Calculations on ScCu<sub>3</sub>Zn<sub>9</sub> (C2/m) with r²SCAN yield a mean Bader basin volume (Sc) of 12.1 Å³, a mean Bader basin volume (Cu) of 13.3 Å³ and a mean Bader basin volume (Zn) of 14.4 Å³.
Calculations on Mg2AgIn3 (Pmm2) with r²SCAN yield a resistivity times mean free path along worst axis of 12.0 ×10⁻¹⁶ Ω m².
Calculations on the 189Os Mössbauer spectrum of SrGaOsO<sub>6</sub> (P312) with r²SCAN yield an isomer shift against a source of ¹⁸⁹Ir (Os) of -1.90 mm/s.
With r2SCAN+rVV10, we obtain for La4BiPSe2 (P2/m) a field gradient Vzz (Bi) of 3.25 ×10²¹ V/m², a field gradient's asymmetry (Bi) of 0.74, a quadrupole coupling size (Bi) of 33.1 MHz, a highest NQR line (Bi) of 5.27 MHz, a field gradient Vzz (P) of 0.44 ×10²¹ V/m² and a field gradient's asymmetry (P) of 0.24.
Calculations on Ti<sub>4</sub>Mo<sub>2</sub>Al<sub>3</sub> (C2/m) with r²SCAN yield an elastic constant (C46) of 14.8 GPa.
With r²SCAN, we obtain for CaHf<sub>2</sub>Zr<sub>3</sub>N<sub>6</sub> (C2/m) a unscreened plasma energy of free electrons of 4.92 eV, a least unscreened plasma energy over polarisations of 4.29 eV, a lowest plasmon of 2.69 eV, a width of clear window above plasmon of 0.20 eV, a plasmonic quality −ε1/ε2 at 633 nm of 3.6 and a sunlight absorbed by an opaque piece of 26 %.
Calculations on CsCl-type neptunium arsenide with r²SCAN yield a states at Fermi level with spin-orbit coupling of 0.94 per eV per atom.
With r2SCAN+rVV10, we obtain for RbUBr6 (R-3) a nearest neighbours (U–Br) of 2.68 Å and a nearest neighbours (Rb–Br) of 3.74 Å.
With r2SCAN+rVV10, we obtain for IrTe<sub>6</sub>Br<sub>3</sub> (R-3c) a gap slope with pressure of -52.8 meV/GPa, a calculated gap slope with log volume of 1.23 eV, a calculated least direct gap slope with log volume of 0.42 eV and a hydrostatic bulk modulus of 23.3 GPa.
Calculations on ordered Zr<sub>0.75</sub>Ti<sub>0.25</sub>Au (P4mm) with r²SCAN yield a mean interband ε2 from 800 to 2500 nm of 24.
With r²SCAN, we obtain for V<sub>2</sub>WFe (Pmma) a net magnetic moment of 0.16 μB per atom.
Calculations on Y<sub>3</sub>RhPt<sub>2</sub>Ga<sub>2</sub>Sn (Amm2) with r²SCAN yield a calculated band gap with spin-orbit coupling of 0.00 eV.
Calculations on SrScSn (P4/nmm) with r²SCAN yield a calculated band gap of 0.00 eV.
With r2SCAN+rVV10, we obtain for C<sub>28</sub>H<sub>24</sub>CoN<sub>18</sub> (P-1) a field gradient Vzz (Co) of 11.5 ×10²¹ V/m², a field gradient's asymmetry (Co) of 0.54, a quadrupole coupling size (Co) of 117 MHz and a highest NQR line (Co) of 24.4 MHz.
With r²SCAN, we obtain for AcHgH<sub>2</sub>F<sub>8</sub> (P-1) a nearest neighbours (H–F) of 0.99 Å, a nearest neighbours (Hg–F) of 2.02 Å and a nearest neighbours (Ac–F) of 2.42 Å.
With r²SCAN, we obtain for Nb<sub>6</sub>VCu (I4/mmm) a resistivity times mean free path along worst axis of 24.7 ×10⁻¹⁶ Ω m².
With r²SCAN, we obtain for Ca<sub>3</sub>Y<sub>3</sub>N<sub>5</sub> (P-1) an energy above hull of 91 meV/atom, a cohesive energy of 5.28 eV/atom and a density of 4.08 g/cm³.
With r²SCAN, we obtain for LiPdAl2 (Fm-3m) a volume of 13.9 Å³ per atom. In the lab, LiPdAl2 (Fm-3m) shows a volume of 13.81 Å³/atom (diffraction).
With r²SCAN, we obtain for the 99Ru Mössbauer spectrum of V<sub>2</sub>Ru<sub>5</sub>As (Pbam) a mean isomer shift against Ru metal of -0.15 mm/s.
With r²SCAN, we obtain for AgAuAl (I4mm) an interband ε2 (0.5 eV) of 9.8, an interband ε2 (0.75 eV) of 11, an interband ε2 (1 eV) of 24, an interband ε2 (1.25 eV) of 47, an interband ε2 (1.5 eV) of 28 and an interband ε2 (2 eV) of 15.
Calculations on Ca<sub>5</sub>Au<sub>2</sub>Ga (I4/mcm) with r²SCAN yield a states at the Fermi level per eV per atom of its element (Ca 3d) of 0.43, a states at the Fermi level per eV per atom of its element (Au 5d) of 0.036, a states at the Fermi level per eV per atom of its element (Ga 4s) of 0.020 and a states at the Fermi level per eV per atom of its element (Ga 4p) of 0.75.
With r2SCAN+rVV10, we obtain for Rb<sub>2</sub>Ho<sub>2</sub>NpSe<sub>6</sub> (C2/m) (remark: 4f levels left out) an energy above hull of 10 meV/atom, a density of 5.66 g/cm³ and a net moment without 4f moments of 0.00 μB per formula unit.
Calculations on C<sub>14</sub>H<sub>14</sub>N<sub>12</sub>O<sub>6</sub>Zn (P-1) with r2SCAN+rVV10 yield a field gradient Vzz (Zn) of 2.16 ×10²¹ V/m², a field gradient's asymmetry (Zn) of 0.28, a quadrupole coupling size (Zn) of 6.37 MHz and a highest NQR line (Zn) of 1.88 MHz.
Calculations on ScRhIrGa (F-43m) with r²SCAN yield an interband ε2 (3 eV) of 11 and an interband ε2 (5 eV) of 16.
Calculations on Li5ReN4 (Pmmn) with r2SCAN+SOC yield a valence spin splitting of 0.00 meV, a valence spin splitting coefficient α of 0.00 eV Å, a conduction spin splitting of 0.00 meV and a conduction spin splitting coefficient α of 0.00 eV Å.
Calculations on Cs<sub>2</sub>NpB<sub>2</sub>O<sub>7</sub> (C2/c) with r²SCAN yield a magnetisation of 0.056 T.
Calculations on PdAgSb<sub>6</sub> (C2/m) with r2SCAN+rVV10 yield a volume of 27.8 Å³ per atom.
Calculations on TaCo<sub>5</sub> (Cmmm) with r²SCAN yield a log moment slope with log volume of 0.77 and a hydrostatic bulk modulus of 228 GPa.
Calculations on CoNiIr<sub>2</sub> (C2/m) with r²SCAN yield a states at the Fermi level per eV per atom of its element (Co 3d) of 1.13, a states at the Fermi level per eV per atom of its element (Ni 3d) of 0.79 and a states at the Fermi level per eV per atom of its element (Ir 5d) of 0.89.
Calculations on VRh<sub>4</sub>CuGa<sub>2</sub> (P4/mmm) with r²SCAN yield a mean spins with what they induce (V) of 1.41 μB.
Calculations on BeHI (Cmc2<sub>1</sub>) with r²SCAN yield a r2SCAN gap without the coupling of 4.37 eV.
Calculations on FeScF<sub>6</sub> (R-3) with HSE06 yield a calculated least direct gap of 5.61 eV.